DFT results

crystal & symmetry & case & lab value & theory & result \\
\hline
O3-NaScO2 & R-3m & -2.4% uniaxial strain along [0001] & unstrained NaScO2 (R-3m): volume = 11.77 Å³/atom (diffraction) & PBE & cell volume per atom 12 Å^3/atom \\
CdZnSSe & Pmm2 & - & - & r2SCAN & lowest Γ-point phonon frequency excluding acoustic modes (imaginary reported as negative) 61.99 1/cm \\
Ni$_{5}$Pd$_{3}$ intermetallic & I4/mmm & - & - & PBE & total magnetic moment per atom 0.6 Bohr magnetons per atom \\
Cs$_{3}$ClBr$_{2}$ & P$\bar{6}$m2 & - & - & LDA & heat of formation -2.2 eV per atom \\